Calculated properties

* samarium chromite (SmCrO$_3$) (Pnma, no. 62): MS2 cell parameter a 5.508 Å, cell length b 7.628 Å, c 5.329 Å [measured: a = 5.501, b = 7.645, c = 5.368 Å (polycrystal, 295 K, powder X-ray diffraction, on the paper's own axes)]
* L12 FeNi3 (Pm-3m): vdW-DF3-opt2 cell parameter a 3.514 Å [measured: a = 3.552 Å (Cu3Au (L1_2) type, ordered state)]
* GeS$_3$Sn (P2$_1$/c, no. 14): HSE06, corrected for spin-orbit coupling formation energy from the elements -0.42 eV/atom
* NaMgF3 (Pnma): BLYP mean atomic volume 11.9 A^3/atom [measured: volume 11.16 Å³/atom (100 K, diffraction)]
* Cu$_2$RbS$_4$V (Ama2, no. 40): revPBE mean atomic volume 25.6 A^3/atom [measured: volume 22.71 Å³/atom (293 K, diffraction)]
* Cu3Mg(OH)6Cl2 (P-3m1): HSE06+D3 cell parameter a 6.208 Å, c 5.655 Å [measured: a = 6.273, c = 5.747 Å (293 K, diffraction)]
* tetragonal bismuth chloride oxide: DFT (PBEsol) calculated lowest direct bandgap 2.92 eV [measured: smallest direct gap 3.5 eV (298 K, optical absorption)]
* B2 YAu (Pm-3m): rVV10 mean atomic volume 23.8 A^3/atom [measured: volume 22.54 Å³/atom (diffraction)]
* Al$_2$Li$_3$ (R-3m, no. 166): r2SCAN0 mean atomic volume 16.1 A^3/atom
* urania (UO$_2$) (Fm-3m, no. 225): r2SCAN+rVV10 mean atomic volume 13.5 A^3/atom [measured: volume 13.63 Å³/atom (diffraction)]
* tetragonal bismuth oxide iodide: optB86b-vdW cell parameter a 4.010 Å, c 9.212 Å [measured: a = 4.018, c = 9.168 Å (tetragonal)]
* hcp scandium (P6$_3$/mmc, no. 194): r2SCAN0 mean atomic volume 25.1 A^3/atom [measured: volume 25.00 Å³/atom (diffraction)]
* lead monoxide (PbO) (P4/nmm, no. 129): r2SCAN0 formation energy from the elements -1.20 eV/atom [measured: formation enthalpy -219.4 kJ/mol (298 K, Kubaschewski thermochemical tables)]
* cubic cesium calcium chloride: r2SCAN meta-GGA formation energy from the elements -2.62 eV/atom
* potassium metaborate (KBO$_2$) (R-3c, no. 167): SCAN mean atomic volume 13.9 A^3/atom [measured: volume 14.37 Å³/atom (diffraction)]
* Cs$_2$Hg$_3$I$_8$ (Cm, no. 8): HSE06+D3 (remark: it relaxed far from the starting structure) calculated lowest direct bandgap 2.63 eV